First-principles data

Q: What does r2SCAN+U give for O6SnV2 (C2/m)?
A: The calculated minimum vertical gap between the valence and conduction bands is 0.84 eV.

Q: What does DFT-HSE06 give for Cs2F8Zn3 (Cmmm)?
A: The calculated minimum vertical gap between the valence and conduction bands is 6.81 eV.

Q: What does DFT-HSE06 give for As2Mn2Ra (I4/mmm)?
A: The calculated minimum vertical gap between the valence and conduction bands is 1.39 eV.

Task: estimate the DFT-HSE06 result for Ag2CdSe4Si (I-4).
Answer: calculated minimum vertical gap between the valence and conduction bands 1.84 eV

Q: What does r2SCANh give for BaCdGa4O8 (P-31m)?
A: The calculated minimum vertical gap between the valence and conduction bands is 3.68 eV, the calculated energy gap including spin-orbit interaction is 3.62 eV, the theoretical density is 5.85 g cm⁻³ and the E_compound − E_competing phases is 20 meV atom⁻¹.

Experimentally, BiO6VZn2 (P-1) has a band gap of 2.4 eV (powder, diffuse reflectance).
Q: What does r2SCANh give for BiO6VZn2 (P-1)?
A: The calculated minimum vertical gap between the valence and conduction bands is 3.92 eV, the theoretical density is 6.24 g cm⁻³ and the E_compound − E_competing phases is 0 meV atom⁻¹.

Task: estimate the DFT-HSE06 result for S8V5 (C2/m).
Answer: calculated minimum vertical gap between the valence and conduction bands 1.10 eV

As measured, CdSiAs2 (I-42d) has a band gap of 1.55 eV (chalcopyrite, 298 K, direct).
Task: estimate the DFT-HSE06 result for chalcopyrite CdSiAs2 (I-42d).
Answer: calculated minimum vertical gap between the valence and conduction bands 1.43 eV